DFT results

cubic perovskite BaTiO$_3$, with the lattice vectors of PbTiO$_3$ by GW (G0W0 from PBE) => calculated smallest direct gap 3.220 eV; vs expt.: unstrained BaTiO3 (Pm-3m): band gap 3.41 eV (thermal gap from high-temperature equilibrium conductivity (above 600 C), conductivity minimum vs PO2)
ordered CdS$_{0.8}$Se$_{0.2}$ (#44), uniaxial strain ∥ [001]: +2.4% by PBEsol => volume 25.5 Å³ per atom
Sr2AgO4 (I4/mmm), +1.5% uniaxial strain along [100] by PBE => volume 15.1 Å³ per atom
TiAgAl2 (P4/mmm), at 1.5 GPa by SevenNet-0 (machine-learned potential) => lowest optical phonon at the zone centre (negative if imaginary) 94.29 cm⁻¹
Cr$_5$Te$_8$ (#12), -1% (001) biaxial strain by PBE => magnetic moment 0.65 μB per atom; vs expt.: unstrained CrTe1.6 (alloy, C2/m): saturation moment per atom 0.9231 μB (saturation magnetization)
corundum-type In$_2$O$_3$ (#167), -2% (0001) biaxial strain by HSE06@PBE => calculated smallest direct gap 2.797 eV; vs expt.: unstrained In2O3 (cubic, Ia-3): band gap 2.8 eV (direct)
MgMnOS (#8), [100] axis strained by +3.6%, remaining dimensions unchanged by PBE => mean distance to the nearest neighbour 2.249 Å, shortest distance from Mn to its first shell of neighbours 2.302 Å, longest distance from Mn to its first shell of neighbours 2.436 Å
TeMoO$_6$ (#123) by PBEsol (remark: doubtful: the average over energy may be far from the value at the Fermi level itself, and can even change the other way) => density of states within about 0.2 eV of the Fermi level 0.140 states/eV per atom